DFT results

With PBEsol, we obtain for the (100) face of BiCaLi in Pnma, no. 62 (film 7.7 angstroms in thickness) a surface energy of 0.9 J/m2.

With HSE06, we obtain for a neutral Ba interstitial in BaHAt in P4/nmm (24-atom cell, from the pure elements) (remark: doubtful: it includes the strain energy of another functional's geometry) a defect formation energy of 4.4 eV.

With r2SCAN0, we obtain for the point defect B_{Si} in HfSnSi₂O₇ in C2, no. 5 (16.7% B-doped) (remark: doubtful) a theoretical widest gap near the Fermi level of 2.618 eV.

With PBEsol, we obtain for the (101̄0) face of Pd₂Co₃Fe in P3̄m1, no. 164 (film 9.1 angstroms in thickness) a work function of 4.8 eV.

Calculations on the (112̄0) face of HgCdSeTe in R3m, no. 160 (film 6.7 angstroms in thickness) with r2SCAN yield an ionization energy of 5.5 eV.

In the lab, Ga2Na2GeS6 (Fdd2) shows a band gap of 3.1 eV. Calculations on Ga₂Na₂GeS₆ in Fdd2, no. 43 with HSE06 yield a theoretical widest gap near the Fermi level of 3.858 eV and a theoretical gap between filled and empty levels of 3.858 eV.

Calculations on the (010) surface of Y3Cu4Zn2 in C2/m (8.5 Å film) with PBEsol yield a density of states within about 0.2 eV of the Fermi level of 0.715 states/eV per atom.

With HISS, we obtain for the point defect N_{O} (next to 2 Ge and 1 Pd) in a sheet of Pd₂GeO₆ (sublattice concentration 1/30) (remark: doubtful) an electron affinity of 5.8 eV.

Calculations on the point defect V_{Ag} (q = 0) in SnAuAg in F4̄3m, no. 216 (calculated in a cell of 24 atoms) with HSE06 yield a density of states within about 0.4 eV of the Fermi level of 0.349 states/eV per atom.

With PBEsol, we obtain for the (001) surface of Mg4YPt2 in P42/mnm (8.9 Å film) a work function of 3.9 eV.

Calculations on ScZrIrAg in F-43m with PET-MAD-S 1.6 (machine-learned potential) yield an energy of formation of -0.6 eV/atom.

Calculations on a (101) film of PdPt₂Fe₃ (film thickness ca. 10 Å, Miller indices {301} in the underlying tetragonal lattice, Ag substitution at the outermost Pt positions) with LDA yield a work function of 4.5 eV.

With r2SCAN, we obtain for the point defect Ge_{Si} (q = 0) in Sn₃Ge₇Si₂ in C2, no. 5 (calculated in a cell of 36 atoms) a density of states within about 0.4 eV of the Fermi level of 0.048 states/eV per atom.

Calculations on the (010) surface of BaCu2Ga5 in Immm (14.2 Å film) with r2SCAN yield a work function of 3.9 eV.

Calculations on WTa₂Ge₆ in C222, no. 21 with r2SCAN+SOC yield a theoretical band gap of 0.0 eV.

With HSE06, we obtain for the (001) face of Ge₃Te₄ in C2/m, no. 12 (film 12.4 angstroms in thickness) a theoretical band gap of 0.0 eV.